Calculated properties

Crystal, Space group, System, Method, Remark, Workfunction [eV], experimental value
ordered PtGe0.5Si0.5(010) slab, #31, 11.6 Å thick layer, AM05, -, 4.7, -
Cu3Sn, P63/mmc, "(0001) surface, 4.2 Å film", GGA-PBE, -, 4.4, -
indium zinc sulfide, -, "neutral indium-on-zinc antisite defect in a sheet, 28-atom supercell", LDA, doubtful, 5.8, -
Zr2CN(110) slab, #123, 6.9 Å thick layer, GGA-PBEsol, -, 3.0, -
PdNiSi2, P21/m, "(001) surface, 11.7 Å film", r²SCAN, -, 4.6, -
ordered Hf0.5Zr0.5, -, "thin film exposing the (11-20) face, thickness ≈ 10 Å", r2SCAN+SOC, -, 3.1, -
Li, Im-3m, "(110) surface, 12.1 Å film", BLYP, -, 2.8, Li (Im-3m): work function = 2.93 eV
Ta3Ge5Si, C2, "(001) surface, 6.8 Å film", GGA-PBEsol, -, 4.6, -
copper(II) oxide(101) slab, #131, 7.7 Å thick layer, PW91, -, 5.5, "CuO (C2/c): work function = 5.34 eV (photoelectric threshold of semiconductor, surface possibly not fully clean)"
RuPb2, P42/mnm, "(100) surface, 13.5 Å film", r2SCAN+SOC, -, 3.9, -
MoTiSe4, #51, "two-dimensional crystal, 1-layer", PBE+D3(BJ), -, 5.6, -
SnNiAu(001) slab, #139, 18.8 Å thick layer, GGA-PBEsol, -, 4.5, -
1T-CrTe2, P-3m1, "sheet, 4 layers", LDA, -, 5.3, -
HfCoNiSi2, I-4m2, "(100) surface, 3.7 Å film", GGA-PBEsol, -, 4.4, -
NiBaS2(100) slab, #129, 8.7 Å thick layer, GGA-PBE, -, 3.9, -
AuPd(001) slab, #10, 4.6 Å thick layer, GGA-PBEsol, -, 5.5, -
AuNi(001) slab, #12, 8.6 Å thick layer, vdW-DF-C09, -, 5.1, -
AgAu5, -, "thin film exposing the (100) face, slab thickness ca. 14 Å, Miller indices {111} in the underlying cubic lattice, Zn substitution at the outermost Au positions", GGA-PBEsol, -, 4.5, -
ordered Ba1.5Sr0.5Bi(100) slab, #71, 8.0 Å thick layer, GGA-PBE, -, 2.6, -
Cu4Ag3Pt(11-20) slab, #160, 4.1 Å thick layer, GGA-PBEsol, -, 4.6, -
Ni3Pd2(100) slab, #12, 11.2 Å thick layer, r²SCAN, -, 4.6, -
Cu2LaSi2(100) slab, #139, 4.2 Å thick layer, GGA-PBE, -, 3.7, -
beta-molybdenum disilicide(0001) slab, -, 8.8 Å thick layer, GGA-PBE, -, 4.2, MoSi2 (I4/mmm): work function = 4.5 eV
PbSiGe2(11-20) slab, #156, 6.3 Å thick layer, GGA-PBEsol, -, 4.9, -
FePt, -, "thin film exposing the (110) face, thickness ≈ 8 Å", GGA-PBEsol, -, 5.1, -
TiMoC, P3m1, "(11-20) surface, 6.0 Å film", GGA-PBE, -, 3.5, -
B2CTe, #156, "two-dimensional crystal, 2-layer", r²SCAN, doubtful, 3.0, -
Ag, -, "(0001) film, about 7 Å thick, with Au for the outermost Ag", GGA-PBE, doubtful, 5.1, -
ordered W0.5Mo0.5Ge, -, "thin film exposing the (10-10) face, thickness ≈ 8 Å", LDA, -, 4.7, -
tantalum disilicide, -, "thin film exposing the (001) face, thickness of about 8 Å, with substitution of the outermost Si by Ge", GGA-PBEsol, -, 4.2, -
tellurium(001) slab, #221, 16.0 Å thick layer, GGA-PBE, -, 4.6, "Te (A8, P3121): work function = 4.76 eV (photoelectric)"
TiAsCl, -, "neutral As vacancy in a sheet, 36-atom cell", LDA, doubtful, 4.5, -